First-principles data

| compound | space group | case | method | remark | result | experimental value |
|---|---|---|---|---|---|---|
| Cu5In | C2/m | -1.5% biaxial strain in the (001) plane | LDA | - | density of states within about 0.2 eV of the Fermi level 0.279 states/eV per atom; energy relative to the unstrained cell 5.480 meV/atom; mean in-plane stress, positive in tension -4.848 GPa | - |
| CdSnO₃ (cadmium tin oxide) | P2₁/m | -0.75% uniaxial strain along [010] | r2SCAN | - | lowest optical phonon at the zone centre (negative if imaginary) 54.63 cm⁻¹; mean electronic relative permittivity 3.988; long-wavelength refractive index (mean over directions) 1.997 | - |
| VSe (vanadium selenide) | P6̄m2 | - | HSE06 | - | calculated band gap 0.00 eV | - |
| Li₆SbAs | P4/nmm | 2 + 2 superlattice | rMS-RPBEl | - | energy of formation -0.65 eV per atom | - |
| SiGe | R3̄m | - | r2SCAN | - | volume 21.4 Å³ per atom | - |
| Ga₄Se₃S | P6₃mc | +2.4% biaxial strain in the (0001) plane | LDA | - | calculated smallest direct gap 0.400 eV | - |
| ZnMg₃S₃Se | R3m | +0.5% biaxial strain in the (11-20) plane | r2SCAN+D4 | - | energy relative to the unstrained cell 0.375 meV/atom; mean in-plane stress, positive in tension 0.535 GPa | - |
| Hf-Pt-Ni-Cu compound HfPtNiCu | Pmmm | - | HSE06 | - | energy of formation -0.53 eV per atom | - |
| Sc-Pb compound Sc₃Pb₂ | R3̄m | - | PBEsol | - | bulk modulus 55 GPa | - |
| Ti-Zn-Al compound TiZnAl₂ | I4/mmm | - | PBEsol | - | lowest optical phonon at the zone centre (negative if imaginary) 111.6 cm⁻¹; resistivity from phonons at 300 K (in the basal plane) 19.34 μΩ cm; resistivity from phonons at 300 K (along c) 18.55 μΩ cm; electron-phonon coupling constant λ 0.356; electrons' mean free path at 300 K 5.477 nm | - |
| Ir-Nb-V compound Ir₄NbV₃ | I4/mmm | - | PBEsol | - | volume 14.0 Å³ per atom | - |
| 4H-Ge | P63/mmc | -0.8% uniaxial strain along [11-20] | SG4 | - | lowest optical phonon at the zone centre (negative if imaginary) 40.12 cm⁻¹ | - |
| K6B2SbAsP2 | P1 | - | PBEsol+D3(BJ) | doubtful: it includes the strain energy of another functional's geometry | energy of mixing from K6B2AsP3 and K6B2Sb3As in the P1 structure 0.527 meV/atom | - |
| Ag₂GaBS₄ | I4̄ | - | r2SCAN | - | energy of formation -0.49 eV per atom | - |
| LiLa₂CuO₂S₂ | P4̄m2 | +1.6% biaxial strain in the (100) plane | r2SCAN+D4 | without LO-TO splitting | top optical phonon 484 cm⁻¹ | - |
| MoSbBi | I4/mmm | at 1 GPa | r2SCAN+D3(BJ) | - | density of states within about 0.2 eV of the Fermi level 0.513 states/eV per atom | - |
| fergusonite LaNbO₄ | C2/c | - | rSCAN | doubtful: it includes the strain energy of another functional's geometry | energy of formation -3.50 eV per atom | - |
| Al₂BP₃ | I4̄m2 | +2.25% shear strain between [110] and [001] | GLLB-SC | - | calculated smallest direct gap 1.829 eV | - |
| pyrite PtN₂ | - | +2.4% biaxial strain in the (001) plane, other dimensions held | GW (G0W0@r2SCAN) | - | calculated band gap 1.59 eV | - |
| L12 TiPd₃ | - | -3% uniaxial strain along [111] | PBEsol | - | lowest optical phonon at the zone centre (negative if imaginary) 137.0 cm⁻¹ | - |
| Al₃As₂Sb | I4̄m2 | - | PET-OMAD-S (machine-learned potential) | without LO-TO splitting | top optical phonon 359 cm⁻¹ | - |
| V-Mo compound VMo₂ | I4/mmm | - | PBEsol | - | resistivity at 300 K 4.8 μΩ cm | - |
| cubic BAs | F4̄3m | -2% uniaxial strain along [001] | PBEsol | - | calculated smallest direct gap 3.016 eV | unstrained BAs (zinc blende, F-43m): smallest direct gap 4.12 eV (300 K, spectroscopic ellipsometry) |
| Nb5Pd | Cmmm | - | MACE-MPA-0 (machine-learned potential) | without LO-TO splitting | top optical phonon 205 cm⁻¹ | - |
| LaAt₃ | Cmcm | - | PET-MAD-S 1.6+D3(BJ) (machine-learned potential) | - | lowest optical phonon at the zone centre (negative if imaginary) 28.26 cm⁻¹ | - |
| AgGaTe2 | I-42d | -3% biaxial strain in the (110) plane | HSE06 | - | strain normal to the (110) plane 2.710 % | - |
| Al₅N₃O₃ | Pmm2 | - | SOGGA | - | mean electron mass 0.52 electron masses | - |
| Sn₂Ge₅Si | P3m1 | +3% uniaxial strain along [0001], other dimensions held | GFN1-xTB (tight binding) | without LO-TO splitting | top optical phonon 342 cm⁻¹ | - |
| Li₂MgZnAs₂ (lithium magnesium zinc arsenide) | P4̄m2 | - | HSE06 | - | elastic constant C13 28.29 GPa; elastic constant C33 106.8 GPa; elastic constant C44 43.94 GPa; Poisson's ratio (Hill average) 0.193; longitudinal speed of sound in a polycrystal 5.391 km/s; transverse speed of sound in a polycrystal 3.326 km/s | - |
| Lu-Pd-Ag compound Lu₂PdAg | P4/mmm | +1% uniaxial strain along [110] | MACE-MPA-0 (machine-learned potential) | - | volume 21.7 Å³ per atom | - |
| Co-Ni-Cu compound CoNi₂Cu | P4/mmm | on the lattice of CoPt2Cu | PBEsol+SOC | - | density of states within about 0.2 eV of the Fermi level 1.106 states/eV per atom; largest spin moment on one atom 1.899 μB; largest orbital moment on one atom, in size 0.109 μB | - |
| Mo-Ag compound Mo₄Ag | P1̄ | - | LDA | - | density of states within about 0.4 eV of the Fermi level 0.913 states/eV per atom | - |